We ran r2SCAN on the (100) surface of TaNi5Be2 in P4/nmm (no spin) and found that its surface energy is 2.87 J/m2. When a neutral S vacancy in K2Sr2NiAs2S2 in Cmcm is calculated with r2SCAN, the change of the net moment by a vacancy is 0.00 μB. When CeZnMoO6 in P21212, no. 18 is calculated with HSE06, the magnetic moment is 0.00 μB/atom. When Sr23HgZr4O32 in Amm2, no. 38 is calculated with PBE0, the theoretical band gap is 5.05 eV. When rhombohedral LaGaO3 in R-3c is calculated with HSE06, the theoretical least direct gap is 5.60 eV. Experiment gives LaGaO3 (Pnma) a band gap of 4.4 eV. When LaPd2 in Fd-3m, no. 227 is calculated with r2SCAN, the formation energy is -0.80 eV/atom. When Mg5TeSe2S2 in I-4m2, no. 119 is calculated with HSE06, the theoretical band gap is 2.58 eV. We ran r2SCAN on Cu at infinite dilution in TiVB2C in R-3m, no. 166 and found that its heat of solution of Cu is 2.68 eV, its heat of solution of Cu at saturation is 2.68 eV, its change of volume by one atom of Cu is 9.2 Å³ and its excess of the heat at saturation over that from the element is 0.00 eV. When MgCd2O3 in P-3m1, no. 164 is calculated with the study of doping limits (r2SCAN, against HSE06's band edges), the p-type doping limit above the valence-band top is 0.76 eV and the n-type doping limit below the conduction-band bottom is -1.13 eV. We ran r2SCAN on Rb2ZnMn2Se4 in Ibam and found that its volume is 27.5 Å³/atom. When Ca2IrO4 in P-62m is calculated with r2SCAN, the formation energy is -2.24 eV/atom. We ran r2SCAN on Ta3B2 in P4/mbm and found that its bulk modulus is 273 GPa. We ran r2SCAN+U on V3As2O9 in P4bm, no. 100 and found that its volume is 12.7 Å³/atom. We ran TASK on Li3Hf2ZrIr3Si3 in P3m1, no. 156 and found that its theoretical excess of the least direct gap over the band gap in TASK is 0.26 eV. We ran r2SCAN on FePt2Zn in I4/mmm, no. 139 and found that its magnetic moment is 0.99 μB/atom. We ran HSEsol on La3ThW6O24 in P1, no. 1 and found that its theoretical band gap with spin-orbit coupling is 2.18 eV, its density is 7.15 g/cm³ and its energy above competing phases is 45 meV/atom. When Ra2Pa2O7 in Fd-3m, no. 227 is calculated with r2SCAN, the density is 8.42 g/cm³, the energy above competing phases is 79 meV/atom and the cohesive energy is 6.78 eV/atom. When SrLaAlTiO6 in F-43m, no. 216 is calculated with evGW0, the theoretical band gap is 5.42 eV. When BaCo2Si2 in P21/c, no. 14 is calculated with r2SCAN, the energy of the cheapest swap of two unlike atoms is 2.01 eV. When C16H17O2N(110) surface in P21, no. 4 is calculated with r2SCAN+D4, the surface energy is 0.11 J/m2. When Hg2Cd2TeSe3(114) surface in P-4m2, no. 115 is calculated with r2SCAN+rVV10, the surface energy is 0.35 J/m2. We ran PBEsol on CdSnF4 in C2/c, no. 15 and found that its volume is 15.1 Å³/atom. We ran r2SCANh on Ca23YPaW7O48 in P-1 and found that its theoretical band gap is 3.93 eV. We ran HSE06, of the electrons alone, at long wavelengths on Sr7ZnMn16F48 in P31m, no. 157 and found that its refractive index is 1.442 and its birefringence is 0.039.